First-principles data

Within DFT-LDA, IrPtNiSi3 in R3m, no. 160 is found to have a density of states within about 0.2 eV of the Fermi level of 0.486 states/eV per atom.
Mg6ZnAl in Pm-3, no. 200 was studied in PET-OMAD-S (machine-learned potential), where its energy of formation equals 0.02 eV/atom.
Within r²SCAN, MgZrSe2 in P63/mmc, no. 194 is found to have a lattice constant a of 3.737 Å, a lattice constant c of 13.38 Å, a density of 5.611 g/cm³ and a mean distance to the nearest neighbour of 2.711 Å.
Within PET-OMAD-S (machine-learned potential), Mg5ZnO6 in P-4m2 is found to have a mean lattice thermal conductivity at 300 K of 25.08 W/(m K), a lattice thermal conductivity across the c axis at 300 K of 23.39 W/(m K), a lattice thermal conductivity along the c axis at 300 K of 28.45 W/(m K) and a mean lattice thermal conductivity at 300 K with a single isotope of each element of 26.54 W/(m K).
Within MACE-MPA-0 (machine-learned potential), Nb4Au3 in P6/mmm, no. 191 is found to have an elastic constant C44 of 57.10 GPa, a Poisson's ratio (Hill average) of 0.343, a longitudinal speed of sound in a polycrystal of 4.698 km/s, a transverse speed of sound in a polycrystal of 2.300 km/s and an elastic Debye temperature of 292.9 K.
Within PET-OMAD-S (machine-learned potential), Au3Cu in I4/mmm, no. 139 is found to have a volume of 15.7 Å³/atom. Measurements on Au3Cu (Pm-3m) find a volume of 15.76 Å³/atom (diffraction).
GeCu2O4 in Fddd, no. 70 (+1% biaxial strain parallel to (110)) was studied in CHGNet 0.3.0 (machine-learned potential), where its volume equals 11.4 Å³/atom.
Within GGA-PBEsol, L12 NbRu3 in Pm-3m, no. 221 (remark: without LO-TO splitting) is found to have a top optical phonon of 211 cm-1.
TaNb2V2 in Cmcm, no. 63 was studied in PET-MAD-S 1.6 (machine-learned potential), where its shear modulus (Hill average) equals 25.75 GPa, its Young's modulus (Hill average) equals 72.82 GPa, its highest zone-centre vibration of the computed cell equals 228.2 cm⁻¹, its energy of mixing from Ta3V2 and Nb3V2 in the I4/mmm structure equals 2.629 meV/atom, its Poisson's ratio (Hill average) equals 0.414 and its longitudinal speed of sound in a polycrystal equals 4.298 km/s.
Y2Ag2ZnHgGa4 in C222, no. 21 was studied in DFT-LDA, where its volume equals 18.5 Å³/atom.
lithium aluminum diselenide in P-3m1, no. 164 was studied in HSE, where its calculated band gap equals 2.64 eV. Measurements on LiAlSe2 (Pna21) find a band gap of 3.6 eV (powder, optical band gap).
Within MS1, Na2HgSiS4 in I-42m is found to have a hole mass (harmonic mean over directions) of 1.446 m_e.
Within GGA-PBEsol, RuCuZn in P4/nmm, no. 129 is found to have an energy of formation of -0.05 eV/atom.
Within GGA-PBEsol, LaRuNiP2 in I-4m2, no. 119 is found to have a density of states within about 0.2 eV of the Fermi level of 0.828 states/eV per atom, a shear modulus (Hill average) of 49.57 GPa, a Young's modulus (Hill average) of 131.1 GPa, an elastic constant C11 of 215.3 GPa, an elastic constant C12 of 104.7 GPa and an elastic constant C13 of 91.14 GPa.
CdSnTeO6 in P312, no. 149 was studied in r²SCAN, where its lattice constant a equals 5.284 Å, its lattice constant c equals 4.806 Å, its density equals 6.496 g/cm³ and its mean distance to the nearest neighbour equals 1.996 Å.
ZnAgAsO4 in Cmcm, no. 63 was studied in GGA-PBEsol, where its bulk modulus equals 109 GPa.
Hf2TiSiC4 in P3m1, no. 156 (under 4 GPa) was studied in HSE, where its volume equals 13.5 Å³/atom.
Within r²SCAN+D3(BJ), CuScSe2 in Pmm2, no. 25 (under 0.5 GPa) is found to have a lowest optical phonon at the zone centre (negative if imaginary) of 120.7 cm⁻¹.
Within DD-r²SCANH, wurtzite-stannite Cu2CdSiS4 is found to have a calculated smallest direct gap of 2.538 eV. Experimentally, it has a band gap of 2.45 eV (orthorhombic).
Within HISS, NaCl2 in C2/m, no. 12 (remark: doubtful: it relaxed to a cell whose proportions differ from the given one's by over 8%) is found to have a volume of 27.2 Å³/atom.
Within GGA-PBEsol, Cd2SeTe in P3m1 is found to have a lowest optical phonon at the zone centre (negative if imaginary) of 19.01 cm⁻¹.
Within DFT-LDA, GeSi2 in P-3m1, no. 164 (-1.5% biaxial strain parallel to (0001)) is found to have a calculated smallest direct gap of 1.256 eV.
YCo2Sn in Fm-3m was studied in GGA-PBEsol, where its volume equals 15.9 Å³/atom.
Within DFT-LDA, ZrVI6 in P-31m, no. 162 (remark: not the ground state; doubtful: it includes the strain energy of another functional's geometry) is found to have an energy of formation of -1.10 eV/atom.